C6Ge3Si5 in R3m
functional: r2SCAN meta-GGA
density of states within about 0.4 eV of the Fermi level: 0.228 states/eV per atom

Ca1 Cd1 H1 P1 in P63mc, hexagonal, -1% (0001) biaxial strain
functional: r2SCAN-L
electron effective mass: 0.50 m_e

Ba1 O3 Zr1 in I4/mcm, tetragonal, shear strain of +6.75% between the [110] and [001] directions
functional: r2SCAN meta-GGA
computed smallest direct gap: 3.442 eV
lab value: unstrained Ba1 O3 Zr1 (cubic perovskite, Pm-3m): smallest direct gap 4.86 eV (UV-visible transmittance)

B3 Mo1 V1 in C2/m, monoclinic
functional: MACE-MPA-0 (machine-learned potential)
volume: 9 Å³/atom

Ge2 Ru3 Si2 Zr1 in Pm, monoclinic
functional: MACE-MPA-0 (machine-learned potential)
volume: 15 Å³/atom

Hf2 Ni1 Si4 V1 in Pmm2, orthorhombic
functional: DFT-LDA
remark: doubtful: it includes the strain energy of another functional's geometry
formation energy: -0.4 eV/atom

Ag1 Mg1 Pd2 in P4/mmm, tetragonal
functional: AM05
volume: 15 Å³/atom

Ba1 Cu4 P2 in R-3m, rhombohedral, biaxially strained by -3% in the (0001) plane, cell otherwise fixed
functional: PET-OMat-S (machine-learned potential)
energy relative to the unstrained cell: 22.48 meV/atom
mean in-plane stress, positive in tension: -7.830 GPa

W2Ir3Pt3 in P-6m2
functional: DFT (PBEsol)
volume: 15 Å³/atom

Ni1 Si2 V2 in P4/mbm, tetragonal
functional: SevenNet-0 (machine-learned potential)
volume: 13 Å³/atom

Co2 Ir1 Ru3 Ta2 in Pmm2, orthorhombic
functional: OFR2
density of states within about 0.2 eV of the Fermi level: 0.973 states/eV per atom

V5B6 in Cmmm
functional: DFT (PBEsol)
computed band gap: 0.0 eV

Be1 Cu2 I4 in I-42m, tetragonal
functional: MS0
hole mass (harmonic mean over directions): 0.708 m_e

Al3 La2 Pd4 Si1 in P-4m2, tetragonal, +1.6% (100) biaxial strain
functional: DFT (PBEsol)
energy relative to the unstrained cell: 4.822 meV/atom
mean in-plane stress, positive in tension: 2.615 GPa

PtNi7 in P-6m2, -1.2% biaxial strain in the (0001) plane
functional: r2SCAN meta-GGA
volume: 11 Å³/atom

Cd1 Pb4 Se1 Te4 in I4/mmm, tetragonal
functional: DFT (PBEsol)
bulk modulus: 44 GPa

Fe2CoNi in P-6m2
functional: MACE-MPA-0 (machine-learned potential)
lowest optical phonon at the zone centre (negative if imaginary): 69.15 cm⁻¹

Fe1 Ni3 Rh3 in I4mm, tetragonal
functional: HSE06 hybrid DFT
remark: doubtful: the cell isn't fully relaxed
formation energy: -0.1 eV/atom

monoclinic Cu2SiS3, shear strain of +5.4% between the [100] and [010] directions
functional: DD-RSH-CAM
computed smallest direct gap: 2.988 eV
lab value: unstrained Cu2SiS3 (Cc): band gap 2.56 eV (powder)

Lu2 Ni1 O6 V1 in R-3, rhombohedral
functional: MACE-MPA-0 (machine-learned potential)
bulk modulus: 140 GPa

ordered Ta3Ga0.5Al0.5 in P-6m2, hexagonal
functional: r2SCAN meta-GGA
volume: 17 Å³/atom

Ag6 Au1 Cu1 Sc4 in I4mm, tetragonal
functional: r2SCAN meta-GGA
bulk modulus: 104 GPa

PbZn7S7Se in P3m1
functional: optB88-vdW
computed smallest direct gap: 1.109 eV

Fe2Co2Si in R-3m
functional: DFT-LDA
computed band gap: 0.0 eV

MgZrSi2O7 in C2
functional: r2SCAN meta-GGA
formation energy: -3.3 eV/atom

Ge2 H8 N2 in P21/c, monoclinic, pressure: 2 GPa
functional: rVV10
computed band gap: 2.8 eV

C10 Hg1 Mn2 O10 in P-1, triclinic, pressure: 1.5 GPa
functional: r2SCAN+rVV10
longest distance from O to its first shell of neighbours: 1.148 Å
change in volume: -7.787 %

L10 VRh, under uniaxial strain of +1% in the [100] direction
functional: HISS
computed band gap: 0.0 eV

Cu1 In2 Mn1 S4 in Pmm2, orthorhombic
functional: DFT (PBEsol)
magnetic moment: 0.5 μB/atom

C2 Si1 V1 in P3m1, trigonal, under uniaxial strain of +1% in the [11-20] direction
functional: OFR2
density of states within about 0.4 eV of the Fermi level: 0.374 states/eV per atom

beta-TeO3, under uniaxial strain of -2.4% in the [0001] direction
functional: PET-OMAD-S (machine-learned potential)
energy relative to the unstrained cell: 3.010 meV/atom
uniaxial stress, positive in tension: -3.069 GPa

Cs1 F6 In2 K1 in R3, rhombohedral, +1.6% (10-10) biaxial strain
functional: HSE06 hybrid DFT
computed smallest direct gap: 4.391 eV